Calculated properties

ZrTi3O8 [C222], V substituting for Ti (site 2 of 2), 1 in 9 by PBE → total spin magnetic moment of the cell 1 μB, largest single-site spin moment (m_max) 0.708 μB
platinum nickel silicide PtNiSi [I4̄m2] by PBEsol → average volume per atom 13.7 Å^3/atom
Cl3 I1 K4 Na4 O2 [Amm2] by LDA (remark: doubtful: it includes the strain energy of another functional's geometry) → E_f -1.59 eV per atom
MgZrInC [P-6m2], neutral Zr vacancy, 32-atom cell, from the pure elements by PET-OMat-S (machine-learned potential) → formation energy 5.01 eV
theta-alumina by PBEsol → lattice parameter a 11.83 Å, cell parameter along the b axis 2.923 Å, unit-cell edge length c 5.641 Å, volumetric mass density 3.580 g/cm^3, mean nearest-neighbour (NN) spacing 1.794 Å, angle between the a and c axes of the conventional cell 104.1 degrees; vs experiment: a = 11.795, b = 2.91, c = 5.621 Å (powder, diffraction structure refinement, on the paper's own axes), density = 3.56 g/cm³ (θ, monoclinic)
Ge1 S1 Se3 Sn1 [P3m1], Bi incorporated on the Se sublattice (site 3 of 3), substituted fraction x = 1/12 by PBE+D3 (remark: doubtful: this method may have relaxed the cell to another structure than the given one) → substitution energy E_sub -0.05 eV
trigonal Se [P3121], under +3% of biaxial strain in the (0001) plane by r2SCAN+D3(BJ)-ATM → calculated width of the largest electronic gap close to EF 1.050 eV, calculated ε(lowest unoccupied) − ε(highest occupied) 1.050 eV; vs experiment: unstrained Se (P3121): band gap = 1.8 eV (298 K)
Mn (manganese) [Fm3̄m], (110) facet, 16.1 Å thick by PBEsol (remark: doubtful) → E_vac − EF 4.40 eV; vs experiment: Mn (bcc): work function = 4.1 eV
Cd1 Pb1 Se1 Te1 (112̄0) surface [R3m], 4.4 Å thick by WC (remark: doubtful: it includes the strain energy of another functional's geometry) → specific surface energy 0.20 J m⁻²
beta-copper(I) chloride (112̄0) surface, 7.5 Å thick by PBE+D3(BJ) → E_vac − E_CBM 3.91 eV
alpha-cristobalite-like carbon dioxide [P4₁2₁2] by PBE+D3 → calculated band gap Eg 6.37 eV
GaP (gallium phosphide), (110) facet, 11.5 Å thick by PBE → E_vac − E_CBM 4.14 eV; vs experiment: electron affinity = 3.74 eV ((110) face, photoemission ionisation energy less the band gap)
Bi2 S1 Se1 Te1 [R3m], freestanding sheet, 1 layer thick by PBE+D3 (remark: doubtful) → E_vac − E_CBM 4.60 eV
ruthenium iridium oxide RuIrO₄ [Cmmm], (010) facet, 6.3 Å thick by PBEsol → specific surface energy 1.46 J m⁻²
HfSiO4 [Cmmm], Sb substituting for Si, 1 in 4 by PBEsol (remark: doubtful) → substitution energy E_sub 3.94 eV
W2NbMoGe2Si6 [Pm] by PBEsol → average volume per atom 14.0 Å^3/atom